Relaxed structures from a DFT study of interstitial Cr in Y3Al5O12 (Ia-3d)

They can include metastable forms and reference structures, such as a clean host or a free molecule. Learned potentials proposed many of the starting structures, and made any amorphous part.

A periodic cell (Al20CrO48Y12, charge +4, atomic moments summing to 1.8 μB), relaxed in r2SCAN with forces of up to 0.31 eV/Å left:
81
Lattice="6.0052 6.0052 -6.0052 6.0052 6.0052 6.0052 6.0052 -6.0052 -6.0052" pbc="T T T"
O 11.608 0.78 -10.111
Al 10.839 -0.738 -9.609
O 13.132 2.212 -8.619
O 9.469 1.304 -8.409
Cr 11.211 1.491 -8.225
Al 12.606 3.706 -7.83
O 8.408 3.361 -7.226
O 7.785 -0.358 -6.606
O 11.425 1.69 -6.483
O 6.59 -4.213 -6.415
O 12.651 4.279 -6.236
Al 9.013 -1.506 -6.032
Al 9.03 4.496 -6.013
Y 8.921 1.491 -5.93
Y 14.939 4.5 -5.935
Al 11.99 6.04 -5.922
O 6.6 1.82 -5.638
O 10.228 -0.367 -5.412
O 7.783 5.64 -5.407
O 13.798 6.42 -5.365
O 5.377 4.408 -5.198
O 8.407 -2.648 -4.786
O 14.368 2.577 -4.796
O 9.606 3.342 -4.79
Y 6.033 -2.927 -4.672
Y 11.999 2.99 -4.531
Al 6.066 2.934 -4.435
O 6.304 -0.598 -4.243
O 12.352 0.563 -4.197
O 11.67 5.397 -4.185
O 8.636 1.165 -3.603
O 15.242 4.72 -3.65
O 9.417 7.2 -3.594
O 4.787 2.429 -3.34
O 7.244 3.586 -3.308
O 13.2 8.431 -3.347
Al 7.431 0.052 -3.062
Al 9.073 8.934 -3.053
Y 10.508 -0.005 -3.017
Y 4.445 0.108 -3.046
Al 9.049 2.978 -2.972
Al 14.925 2.959 -2.986
Y 7.675 5.917 -3.032
Al 10.564 5.995 -2.979
Y 13.539 6.004 -2.99
O 10.788 2.327 -2.661
O 13.187 3.598 -2.665
O 4.965 -2.541 -2.583
O 8.193 -1.42 -2.37
O 2.59 1.212 -2.375
O 9.443 4.76 -2.392
O 5.581 5.519 -1.966
O 6.336 0.57 -1.79
O 11.662 6.663 -1.784
Al 11.981 2.997 -1.561
Y 12.019 8.994 -1.508
Y 6.045 2.889 -1.447
O 8.433 2.603 -1.208
O 3.612 3.366 -1.233
O 9.59 8.691 -1.212
O 4.232 -0.377 -0.614
O 10.221 0.303 -0.584
O 7.768 6.324 -0.622
O 11.395 4.231 -0.439
Al 12.06 0.057 -0.078
Y 3.025 1.495 -0.024
Al 9.035 1.5 0.03
Y 9.028 4.496 -0.021
Al 11.976 6.014 -0.045
Al 8.976 7.494 -0.029
Al 6.032 5.922 0.071
O 6.584 4.186 0.343
O 5.373 1.781 0.409
O 10.213 6.39 0.574
O 9.624 2.668 1.24
Al 5.973 3.009 1.517
O 8.666 4.81 2.42
O 4.756 3.652 2.651
Al 8.93 3.075 2.975
Al 7.491 5.986 3.029
O 6.355 5.342 4.244

A periodic cell (Al20CrO48Y12, charge +2, atomic moments summing to 3.4 μB), relaxed in r2SCAN with forces of up to 0.19 eV/Å left:
81
Lattice="6.0052 6.0052 -6.0052 6.0052 6.0052 6.0052 6.0052 -6.0052 -6.0052" pbc="T T T"
O 11.589 0.434 -10.185
O 13.236 2.418 -8.669
Cr 10.953 0.923 -8.348
O 9.138 1.423 -8.304
Al 12.073 3.108 -7.529
O 8.322 3.494 -7.184
O 7.795 -0.389 -6.618
O 11.413 1.731 -6.536
O 12.614 4.252 -6.356
O 6.591 -4.192 -6.342
Y 14.892 4.52 -6.067
Al 6.043 -5.956 -6.039
Al 9.036 -1.485 -6.044
Y 8.95 1.526 -6.011
Al 9.027 4.547 -5.979
O 6.656 1.734 -5.712
O 10.271 -0.342 -5.479
O 5.465 4.236 -5.433
O 7.815 5.699 -5.38
O 13.778 6.43 -5.434
O 8.432 -2.602 -4.802
O 14.368 2.616 -4.809
O 9.672 3.37 -4.814
Y 6.032 -2.92 -4.532
Al 6.214 2.855 -4.529
Y 12.005 3.028 -4.488
O 6.361 -0.599 -4.226
O 12.371 0.635 -4.206
O 11.673 5.414 -4.225
Al 4.959 4.776 -3.685
O 15.251 4.758 -3.709
O 8.629 1.22 -3.627
O 9.439 7.258 -3.605
O 4.861 2.774 -3.392
O 7.333 3.583 -3.417
O 13.161 8.481 -3.379
Al 9.032 -2.972 -3.026
Y 4.492 -0.055 -2.982
Al 7.498 0.012 -3.022
Y 10.489 0.014 -2.991
Al 9.073 3.003 -3.001
Al 14.914 3.002 -2.999
Y 7.658 6.014 -3.034
Al 10.569 6.029 -3.01
Y 13.565 6.064 -3.007
O 4.791 -2.357 -2.619
O 10.801 2.37 -2.631
O 13.183 3.592 -2.637
O 8.604 -1.203 -2.398
O 2.678 1.23 -2.427
O 9.441 4.801 -2.408
O 5.744 5.172 -2.001
O 6.35 0.637 -1.825
O 11.664 6.637 -1.79
Y 6.125 2.937 -1.454
Al 11.99 3.007 -1.495
Y 12 9.027 -1.528
O 3.594 3.376 -1.252
O 8.461 2.639 -1.208
O 9.621 8.675 -1.211
O 4.236 -0.342 -0.602
O 10.234 0.329 -0.574
O 7.792 6.372 -0.614
O 11.39 4.234 -0.381
Al 5.995 0.044 0.028
Y 3.035 1.54 -0.007
Al 9.051 1.509 0.034
Y 9.047 4.516 -0.006
Al 12.018 5.987 -0.045
Al 9.019 7.517 -0.007
Al 6.079 5.968 0.099
O 5.383 1.817 0.37
O 6.629 4.222 0.364
O 10.246 6.416 0.628
O 9.632 2.662 1.246
Al 5.959 3.044 1.497
O 8.617 4.828 2.383
O 4.774 3.681 2.633
Al 8.906 3.096 3.009
Al 7.503 6.039 3.016
O 6.366 5.43 4.232

A periodic cell (Al20CrO48Y12), relaxed in r2SCAN:
81
Lattice="6.0052 6.0052 -6.0052 6.0052 6.0052 6.0052 6.0052 -6.0052 -6.0052" pbc="T T T"
O 11.718 0.495 -10.201
Al 10.521 -0.006 -8.997
O 13.204 2.511 -8.714
O 9.384 1.216 -8.405
Al 12 3.011 -7.518
O 8.37 3.375 -7.202
O 7.795 -0.373 -6.61
O 11.408 1.789 -6.381
O 12.651 4.199 -6.377
O 6.5 -4.193 -6.301
Al 9.016 -1.511 -6.018
Al 11.982 -0.006 -5.975
Y 9.008 1.502 -6.003
Al 9.021 4.515 -6.014
Y 15.009 4.506 -6.001
Al 12.043 5.977 -6.011
O 6.617 1.786 -5.651
O 7.817 5.712 -5.512
O 10.204 -0.371 -5.368
O 13.796 6.363 -5.396
O 8.514 -2.708 -4.814
O 14.404 2.648 -4.789
O 9.613 3.378 -4.791
Y 5.781 -2.772 -4.504
Al 6.009 2.99 -4.516
Y 12.013 3.002 -4.506
O 6.388 -0.544 -4.233
O 12.366 0.61 -4.221
O 11.637 5.402 -4.217
O 8.654 1.219 -3.613
O 15.386 4.811 -3.643
O 9.303 7.198 -3.494
O 4.793 2.403 -3.388
O 7.236 3.549 -3.384
O 13.23 8.399 -3.359
Y 4.506 0.015 -3.018
Al 7.519 0.015 -3.005
Y 10.51 0.006 -3.008
Al 9.038 2.972 -2.997
Al 15.021 3.033 -3.036
Al 10.5 5.994 -2.995
Y 13.514 6.008 -3.006
Al 14.983 9.015 -2.975
Y 7.508 5.777 -2.776
O 4.72 -2.374 -2.56
O 10.817 2.365 -2.632
O 13.226 3.608 -2.629
O 2.621 1.23 -2.46
O 8.657 -1.197 -2.413
O 9.453 4.719 -2.375
O 6.392 0.602 -1.788
O 11.641 6.645 -1.808
O 5.563 5.379 -1.718
Y 6.022 2.986 -1.502
Al 12.004 3.016 -1.492
Y 12.016 9.005 -1.503
O 3.631 3.448 -1.288
O 8.409 2.62 -1.214
O 9.6 8.657 -1.198
O 4.291 -0.444 -0.629
O 10.207 0.354 -0.591
O 7.78 6.386 -0.547
O 11.384 4.291 -0.444
Y 3.234 1.502 -0.234
Al 8.996 1.492 0.002
Y 8.994 4.505 0.016
Al 12.006 6.038 -0.03
Al 9.007 7.519 0.013
O 5.46 1.774 0.381
O 6.606 4.217 0.383
O 11.422 10.207 0.352
O 10.223 6.391 0.6
O 9.557 2.623 1.229
Cr 1.506 1.501 1.5
Al 6.02 3.001 1.512
O 8.624 4.792 2.401
O 4.808 3.594 2.649
Al 3.039 3.039 3.038
Al 7.496 6.008 2.987
O 6.358 5.416 4.2
Al 5.971 5.972 5.97

A periodic cell (Al20CrO48Y12, atomic moments summing to 1.9 μB), relaxed in r2SCAN with forces of up to 0.36 eV/Å left:
81
Lattice="6.0052 6.0052 -6.0052 6.0052 6.0052 6.0052 6.0052 -6.0052 -6.0052" pbc="T T T"
O 11.612 0.582 -10.262
Al 10.501 0.018 -9.015
O 13.233 2.514 -8.679
O 9.373 1.234 -8.414
Al 12.004 3.018 -7.521
O 8.392 3.383 -7.223
O 7.798 -0.35 -6.627
O 6.559 -4.209 -6.394
O 11.405 1.799 -6.388
O 12.629 4.22 -6.387
Al 9.014 -1.481 -6.018
Y 9.003 1.518 -6.017
Al 9.019 4.517 -6.023
Y 15.009 4.512 -6.008
Al 11.964 0.005 -5.949
O 6.608 1.79 -5.66
O 7.789 5.672 -5.514
O 10.202 -0.344 -5.366
O 13.798 6.377 -5.408
O 8.452 -2.612 -4.797
O 14.414 2.658 -4.793
O 9.617 3.387 -4.8
Y 5.919 -2.847 -4.539
Al 5.994 2.986 -4.522
Y 12.019 3.014 -4.517
O 6.384 -0.559 -4.235
O 12.365 0.627 -4.211
O 11.647 5.41 -4.237
Cr 7.512 7.169 -4.169
O 8.656 1.21 -3.629
O 15.379 4.814 -3.634
O 9.412 7.259 -3.584
O 4.786 2.406 -3.379
O 7.243 3.497 -3.397
O 13.227 8.41 -3.375
Al 9.05 -2.931 -2.994
Y 4.501 0.014 -3.027
Al 7.518 0.015 -3.012
Y 10.512 0.009 -3.011
Al 9.057 2.949 -3.007
Al 15.017 3.037 -3.028
Al 10.522 6.011 -3.018
Y 13.513 6.018 -3.016
O 10.818 2.364 -2.659
O 13.224 3.625 -2.651
O 4.765 -2.374 -2.62
Y 7.505 5.562 -2.56
O 8.653 -1.184 -2.393
O 2.63 1.232 -2.441
O 9.512 4.718 -2.377
O 6.382 0.606 -1.798
O 11.649 6.639 -1.811
O 5.501 5.383 -1.713
Y 6.029 2.982 -1.486
Al 12.007 3.016 -1.523
Y 12.018 9.014 -1.509
O 3.603 3.417 -1.255
O 8.431 2.604 -1.223
O 9.606 8.653 -1.211
O 4.246 -0.382 -0.632
O 10.21 0.357 -0.628
O 7.771 6.4 -0.496
O 11.413 4.259 -0.417
Al 11.972 -0.009 -0.07
Y 3.084 1.534 -0.147
Al 6.017 -0.006 -0.012
Al 9.016 1.491 0.001
Y 8.992 4.496 0.029
Al 12.009 6.03 -0.035
Al 9.02 7.525 0.016
O 5.42 1.787 0.365
O 6.587 4.228 0.4
O 11.414 10.217 0.355
O 10.231 6.386 0.595
O 9.595 2.636 1.215
Al 5.999 3.002 1.508
O 8.631 4.797 2.397
O 4.807 3.63 2.644
Al 8.997 3.014 3.008
Al 7.501 6.015 2.987
O 6.364 5.397 4.187

A periodic cell (Al20CrO48Y12, charge +6), relaxed in r2SCAN with forces of up to 0.23 eV/Å left:
81
Lattice="6.0052 6.0052 -6.0052 6.0052 6.0052 6.0052 6.0052 -6.0052 -6.0052" pbc="T T T"
O 11.619 0.815 -10.163
Al 10.805 -0.658 -9.7
O 12.818 2.143 -8.514
O 9.603 1.377 -8.447
Cr 11.3 1.525 -8.117
O 11.532 -0.328 -7.991
Al 11.539 4.534 -7.463
O 8.4 3.335 -7.229
O 7.823 -0.354 -6.631
O 11.275 1.716 -6.47
O 6.626 -4.186 -6.395
O 12.63 4.267 -6.189
Y 14.889 4.478 -6.057
Al 9.047 -1.504 -6.035
Al 8.946 4.446 -5.966
Y 8.877 1.488 -5.859
Al 12.083 6.086 -5.671
O 6.588 1.836 -5.63
O 10.257 -0.353 -5.416
O 7.798 5.66 -5.404
O 13.82 6.44 -5.349
O 5.385 4.441 -5.22
O 8.424 -2.646 -4.782
O 14.405 2.565 -4.797
O 9.593 3.338 -4.758
Y 6.05 -2.888 -4.627
Al 6.084 2.996 -4.457
Y 12.048 2.967 -4.465
O 6.315 -0.598 -4.32
O 12.36 0.587 -4.186
O 11.673 5.405 -4.082
O 15.239 4.741 -3.654
O 8.565 1.199 -3.589
O 9.367 7.248 -3.55
Y 4.38 0.304 -3.417
O 4.813 2.473 -3.36
O 13.258 8.408 -3.367
O 7.223 3.64 -3.285
Al 7.481 -0.081 -3.107
Y 7.642 5.912 -3.065
Al 9.041 2.974 -2.964
Al 14.936 3.008 -2.976
Y 10.483 0.021 -2.949
Al 10.542 6.042 -2.916
Y 13.569 6.015 -2.946
O 4.804 -2.528 -2.617
O 10.784 2.343 -2.636
O 13.207 3.597 -2.642
O 8.565 -1.295 -2.455
O 2.622 1.232 -2.358
O 9.421 4.783 -2.379
O 6.216 0.227 -1.863
O 11.7 6.704 -1.786
Y 6.061 2.811 -1.474
Al 11.988 3.004 -1.538
Y 12.05 9.012 -1.52
O 9.588 8.681 -1.265
O 8.39 2.559 -1.226
O 3.667 3.374 -1.229
O 4.278 -0.567 -0.576
O 10.232 0.324 -0.562
O 7.693 6.336 -0.621
O 11.399 4.245 -0.445
Al 12.056 0.093 -0.076
Y 9.016 4.483 -0.081
Al 12.004 6.01 -0.099
Al 8.918 7.519 -0.106
Y 3.014 1.506 -0.032
Al 9.061 1.512 0.034
Al 6.062 5.853 0.172
O 6.593 4.137 0.278
O 5.385 1.741 0.404
O 10.195 6.412 0.425
O 9.626 2.713 1.203
Al 6.04 2.985 1.499
O 8.649 4.867 2.368
O 4.87 3.661 2.613
Al 3.194 3.056 2.932
Al 8.931 3.127 2.922
Al 7.487 6.014 3.059
O 6.366 5.365 4.265

A periodic cell (Al20CrO48Y12, charge +1, atomic moments summing to 4 μB), relaxed in r2SCAN with forces of up to 0.24 eV/Å left:
81
Lattice="6.0052 6.0052 -6.0052 6.0052 6.0052 6.0052 6.0052 -6.0052 -6.0052" pbc="T T T"
O 11.706 0.66 -10.328
Al 10.893 -0.844 -9.884
O 13.253 2.44 -8.648
O 9.087 1.429 -8.238
Cr 10.801 0.632 -7.963
Al 12.047 3.075 -7.519
O 8.32 3.514 -7.166
O 7.79 -0.386 -6.586
O 6.658 -4.162 -6.421
O 11.476 1.833 -6.359
O 12.613 4.269 -6.378
Al 6.109 -5.89 -6.085
Y 14.855 4.49 -6.107
Al 9.052 -1.471 -6.041
Al 9.044 4.563 -5.972
Y 8.892 1.564 -5.949
O 6.601 1.756 -5.708
O 10.281 -0.32 -5.445
O 5.432 4.271 -5.372
O 7.838 5.712 -5.389
O 13.788 6.424 -5.418
O 8.45 -2.598 -4.807
O 14.352 2.584 -4.832
O 9.676 3.4 -4.796
Y 5.998 -2.985 -4.518
Al 6.096 2.848 -4.487
Y 12.002 3.074 -4.479
O 6.361 -0.591 -4.227
O 11.669 5.428 -4.231
O 12.391 0.641 -4.116
O 15.253 4.7 -3.802
O 8.671 1.183 -3.617
O 9.441 7.267 -3.607
O 7.346 3.445 -3.45
O 4.797 2.387 -3.402
O 13.171 8.507 -3.393
Y 4.504 0.001 -3.004
Al 7.508 -0.004 -3.026
Y 10.497 0.021 -2.965
Al 9.062 2.999 -2.998
Al 14.971 2.968 -3.028
Al 10.555 6.027 -3.013
Y 13.587 6.047 -2.998
Y 7.595 6.059 -3.026
O 4.783 -2.375 -2.613
O 10.806 2.4 -2.623
O 13.227 3.627 -2.648
O 8.626 -1.211 -2.405
O 2.65 1.225 -2.379
O 9.404 4.817 -2.409
O 5.744 4.978 -2.327
O 6.389 0.607 -1.806
O 11.677 6.619 -1.802
Y 6.088 2.938 -1.526
Al 12.023 3.044 -1.519
Y 12.021 9.021 -1.533
O 3.619 3.402 -1.267
O 8.461 2.633 -1.206
O 9.646 8.661 -1.215
O 4.247 -0.327 -0.605
O 10.241 0.328 -0.565
O 7.767 6.369 -0.61
O 11.39 4.219 -0.376
Al 6.006 0.053 0.012
Al 9.044 1.506 0.03
Y 3.053 1.558 -0.015
Y 9.033 4.501 -0.013
Al 12.009 5.976 -0.037
Al 9.02 7.501 -0.025
Al 6.112 6.049 0.227
O 6.595 4.265 0.326
O 5.4 1.83 0.357
O 10.228 6.372 0.575
O 9.615 2.656 1.247
Al 5.971 3.065 1.474
O 8.628 4.83 2.39
O 4.786 3.685 2.627
Al 3.032 3.033 2.969
Al 8.943 3.089 3.026
Al 7.524 6.015 3.068
O 6.369 5.397 4.255

A periodic cell (Al20CrO48Y12, charge +3, atomic moments summing to 2.7 μB), relaxed in r2SCAN with forces of up to 0.32 eV/Å left:
81
Lattice="6.0052 6.0052 -6.0052 6.0052 6.0052 6.0052 6.0052 -6.0052 -6.0052" pbc="T T T"
O 11.583 0.537 -10.194
O 13.159 2.289 -8.649
Cr 11.094 1.256 -8.432
O 9.275 1.281 -8.322
Al 12.165 3.175 -7.482
O 8.363 3.41 -7.207
O 7.779 -0.385 -6.59
O 11.434 1.782 -6.542
O 6.612 -4.189 -6.37
O 12.648 4.297 -6.318
Al 9.032 -1.487 -6.034
Y 8.95 1.499 -5.98
Al 9.025 4.516 -6.005
Y 14.923 4.524 -6.05
O 6.639 1.764 -5.668
O 10.258 -0.336 -5.457
O 5.445 4.297 -5.394
O 7.815 5.675 -5.402
O 13.785 6.439 -5.427
O 8.43 -2.621 -4.788
O 14.354 2.607 -4.817
O 9.64 3.362 -4.803
Y 6.087 -2.892 -4.595
Al 6.183 2.913 -4.504
Y 12 3.023 -4.472
O 6.337 -0.613 -4.205
O 12.372 0.617 -4.224
O 11.671 5.415 -4.218
O 15.22 4.753 -3.728
Al 4.908 4.905 -3.655
O 8.617 1.22 -3.613
O 9.432 7.24 -3.604
O 4.84 2.79 -3.371
O 7.293 3.636 -3.36
O 13.186 8.433 -3.367
Y 4.474 -0.029 -2.996
Al 7.49 0.012 -3.015
Y 10.49 0.001 -3.006
Al 9.066 2.996 -2.987
Al 14.916 3.002 -3.01
Y 7.696 5.961 -3.045
Al 10.578 6.028 -2.997
Y 13.557 6.024 -3.001
O 4.828 -2.599 -2.627
O 10.8 2.361 -2.637
O 13.184 3.598 -2.641
O 8.561 -1.25 -2.409
O 2.675 1.226 -2.442
O 9.461 4.79 -2.4
O 5.594 5.421 -1.99
O 6.336 0.646 -1.825
O 11.665 6.653 -1.778
Y 6.087 2.932 -1.451
Al 11.986 3.009 -1.51
Y 12.005 9.019 -1.516
O 8.447 2.64 -1.212
O 3.595 3.378 -1.243
O 9.607 8.666 -1.217
O 4.245 -0.383 -0.635
O 10.238 0.336 -0.596
O 7.789 6.348 -0.632
O 11.389 4.239 -0.393
Al 12.052 0.062 -0.059
Al 6.004 0.055 0.042
Y 3.038 1.525 -0.021
Al 9.049 1.509 0.019
Y 9.042 4.504 -0.004
Al 12.004 6.005 -0.035
Al 9.003 7.506 -0.011
Al 6.052 5.972 0.059
O 6.604 4.216 0.339
O 5.377 1.804 0.378
O 10.235 6.413 0.635
O 9.63 2.651 1.241
Al 5.982 3.026 1.5
O 8.645 4.795 2.412
O 4.791 3.657 2.637
Al 3.054 3.006 2.977
Al 8.909 3.038 2.992
Al 7.505 6.022 3
O 6.375 5.409 4.226

A periodic cell (Al20CrO48Y12, charge +6), relaxed in r2SCAN with forces of up to 0.18 eV/Å left:
81
Lattice="6.0052 6.0052 -6.0052 6.0052 6.0052 6.0052 6.0052 -6.0052 -6.0052" pbc="T T T"
Al 11.867 0.038 -11.865
O 11.66 0.58 -10.155
Al 9.062 -2.878 -8.981
Al 10.479 -0.035 -8.992
O 13.205 2.415 -8.599
O 9.333 1.185 -8.413
Al 11.959 3.009 -7.499
O 8.36 3.524 -7.395
O 7.772 -0.367 -6.675
O 11.368 1.755 -6.406
O 6.591 -4.282 -6.333
O 12.561 4.211 -6.306
Al 8.956 -1.473 -6.008
Al 6.041 -0.062 -6.011
Al 11.899 -0.062 -6.013
Y 8.998 1.475 -6.005
Y 14.999 4.49 -6.025
O 6.594 1.766 -5.66
O 7.919 5.536 -5.617
O 10.161 -0.373 -5.39
O 13.782 6.347 -5.33
Al 9.598 4.84 -5.223
O 8.374 -2.592 -4.772
O 9.6 3.219 -4.763
Y 6.017 -2.996 -4.498
Y 11.912 2.902 -4.503
Al 6.014 2.995 -4.507
O 11.186 5.371 -4.429
O 6.424 -0.636 -4.231
O 12.22 0.592 -4.237
O 15.359 4.775 -3.672
O 8.639 1.157 -3.611
O 9.277 7.208 -3.629
O 4.755 2.382 -3.362
O 7.212 3.613 -3.379
O 13.227 8.394 -3.347
Y 4.657 0.003 -3.082
Al 15.056 8.866 -3.141
Al 8.95 -2.971 -2.992
Al 7.541 -0.051 -2.996
Y 10.482 -0.011 -2.995
Al 8.949 2.898 -2.984
Y 13.504 5.995 -2.978
Al 10.419 6.057 -2.948
Y 7.426 6.065 -2.818
O 4.735 -2.417 -2.67
O 13.222 3.547 -2.697
O 10.766 2.36 -2.597
O 9.318 4.779 -2.462
O 8.644 -1.24 -2.329
O 2.51 0.941 -2.191
O 6.373 0.544 -1.781
O 5.566 5.348 -1.756
O 11.611 6.574 -1.818
Cr 2.173 -0.819 -1.506
Al 12.021 2.945 -1.503
Y 6.014 3.006 -1.496
Y 11.861 8.854 -1.499
O 8.351 2.562 -1.236
O 3.546 3.361 -1.217
O 9.583 8.606 -1.183
O 3.965 -0.473 -0.817
O 10.193 0.32 -0.586
O 7.785 6.313 -0.507
O 11.431 4.19 -0.398
Y 9.073 4.416 -0.163
Al 9.071 7.417 -0.051
Al 6.129 0.051 -0.026
Al 8.973 1.467 -0.009
Y 3.012 1.647 0.085
O 5.386 1.748 0.366
O 6.612 4.207 0.385
O 11.399 10.221 0.351
O 10.222 6.277 0.628
O 9.595 2.642 1.157
O 8.38 8.184 1.428
Al 5.999 3.005 1.51
Al 7.848 6.581 2.191
O 8.548 4.913 2.593
O 4.768 3.584 2.66
O 6.519 5.339 4.382

A periodic cell (Al20CrO48Y12, charge +5, atomic moments summing to 0.9 μB), relaxed in r2SCAN with forces of up to 0.28 eV/Å left:
81
Lattice="6.0052 6.0052 -6.0052 6.0052 6.0052 6.0052 6.0052 -6.0052 -6.0052" pbc="T T T"
O 11.655 0.669 -10.247
O 9.35 -1.141 -9.183
Al 10.485 0.218 -9.113
O 13.212 2.431 -8.662
O 9.314 1.286 -8.358
O 11.389 -0.535 -7.73
Al 11.996 3.039 -7.51
Al 9.663 -1.112 -7.244
O 8.381 3.475 -7.218
O 7.92 -0.492 -6.56
O 6.618 -4.179 -6.363
O 11.385 1.807 -6.36
O 12.609 4.248 -6.385
Y 9.048 1.721 -6.087
Y 15.013 4.487 -6.013
Al 8.971 4.581 -5.968
Al 6.038 6.013 -5.992
Al 11.944 6.001 -5.971
O 6.616 1.762 -5.667
O 10.056 -0.478 -5.541
O 13.813 6.347 -5.391
O 7.773 5.682 -5.328
Cr 8.395 -0.906 -4.896
O 14.409 2.686 -4.767
O 9.56 3.402 -4.754
O 8.409 -2.54 -4.723
Y 5.861 -3.06 -4.524
Al 6.009 2.992 -4.505
Y 12.011 3.045 -4.485
O 6.609 -0.636 -4.287
O 12.308 0.593 -4.201
O 11.578 5.394 -4.223
O 8.635 0.78 -3.935
O 9.344 7.262 -3.602
O 4.788 2.36 -3.401
O 7.24 3.57 -3.351
O 13.193 8.467 -3.38
Y 13.419 6.123 -3.157
Y 4.418 0.014 -2.984
Al 9.054 3.215 -2.951
Y 7.492 6.056 -2.995
Al 10.489 6.056 -3.004
Al 9.044 8.936 -2.857
Al 7.466 0.024 -2.798
Y 10.581 0.074 -2.827
O 4.769 -2.356 -2.649
O 10.744 2.436 -2.624
O 13.224 3.623 -2.629
O 8.632 -1.222 -2.417
O 2.603 1.175 -2.415
O 9.353 4.889 -2.335
O 11.668 6.628 -1.811
O 6.291 0.62 -1.749
Y 6.043 2.897 -1.499
Al 12.013 3.041 -1.494
Y 12.015 9.065 -1.495
O 8.416 2.557 -1.289
O 3.694 3.196 -1.248
O 9.63 8.625 -1.16
O 4.181 -0.331 -0.599
O 10.224 0.363 -0.584
O 7.773 6.41 -0.603
O 11.403 4.263 -0.346
Al 11.862 6.073 -0.069
Y 3.012 1.518 0.004
Al 9.001 1.496 -0.005
Y 8.96 4.503 0.016
Al 6.08 6.075 0.031
Al 8.995 7.514 0.053
O 6.543 4.256 0.314
O 5.41 1.779 0.418
O 11.382 10.25 0.424
O 10.2 6.361 0.647
O 9.582 2.614 1.225
Al 5.95 3.062 1.499
O 8.605 4.804 2.342
O 4.737 3.656 2.655
Al 8.945 3.086 2.994
Al 7.478 5.985 2.991
Al 8.975 8.902 3
O 6.396 5.408 4.257

A periodic cell (Al20CrO48Y12, charge +5, atomic moments summing to 0.9 μB), relaxed in r2SCAN with forces of up to 0.19 eV/Å left:
81
Lattice="6.0052 6.0052 -6.0052 6.0052 6.0052 6.0052 6.0052 -6.0052 -6.0052" pbc="T T T"
O 11.621 0.777 -10.242
Al 10.812 -0.665 -9.7
O 12.845 2.119 -8.559
O 9.585 1.356 -8.428
Cr 11.312 1.513 -8.149
O 11.556 -0.368 -8.012
Al 11.538 4.519 -7.437
O 8.399 3.347 -7.227
O 7.821 -0.358 -6.632
O 10.287 5.443 -6.56
O 6.631 -4.176 -6.411
O 11.315 1.686 -6.411
O 12.646 4.288 -6.175
Y 14.894 4.481 -6.055
Al 9.032 -1.511 -6.021
Al 8.943 4.447 -5.96
Y 8.93 1.483 -5.884
Al 12.095 6.104 -5.677
O 6.603 1.83 -5.635
O 10.227 -0.381 -5.38
O 7.798 5.662 -5.409
O 13.83 6.45 -5.34
O 5.372 4.409 -5.237
O 8.414 -2.663 -4.779
O 14.404 2.562 -4.799
O 9.578 3.342 -4.75
Y 6.04 -2.899 -4.619
Al 6.081 2.976 -4.459
Y 12.027 2.952 -4.495
O 6.326 -0.596 -4.321
O 12.357 0.589 -4.174
O 11.679 5.422 -4.086
O 15.244 4.731 -3.661
O 8.566 1.198 -3.584
O 9.38 7.244 -3.557
Y 4.386 0.271 -3.393
O 4.811 2.454 -3.356
O 13.258 8.423 -3.37
O 7.22 3.634 -3.294
Al 7.481 -0.079 -3.099
Y 7.643 5.916 -3.07
Y 10.481 0.013 -2.961
Al 9.032 2.972 -2.965
Al 14.929 3 -2.984
Al 10.547 6.041 -2.916
Y 13.585 6.02 -2.944
O 13.203 3.598 -2.655
O 4.798 -2.479 -2.619
O 10.776 2.349 -2.636
O 8.561 -1.301 -2.454
O 2.625 1.224 -2.359
O 9.422 4.784 -2.378
O 6.218 0.218 -1.851
O 11.701 6.703 -1.782
Y 6.036 2.886 -1.468
Al 11.988 3.012 -1.546
Y 12.057 9.018 -1.512
O 9.591 8.677 -1.259
O 8.375 2.574 -1.218
O 3.649 3.372 -1.227
O 10.219 0.326 -0.584
O 7.715 6.334 -0.627
O 11.398 4.247 -0.444
Al 12.042 0.108 -0.06
Y 9.002 4.493 -0.074
Al 12.013 6.012 -0.093
Al 8.924 7.515 -0.101
Y 3.01 1.502 -0.03
Al 9.061 1.52 0.028
Al 6.024 5.93 0.141
O 6.573 4.184 0.289
O 5.399 1.764 0.392
O 10.202 6.412 0.443
O 9.633 2.714 1.202
Al 6.04 3.012 1.5
O 8.639 4.862 2.368
O 4.861 3.65 2.627
Al 3.177 3.044 2.939
Al 8.949 3.117 2.936
Al 7.481 6.01 3.062
O 6.361 5.368 4.274
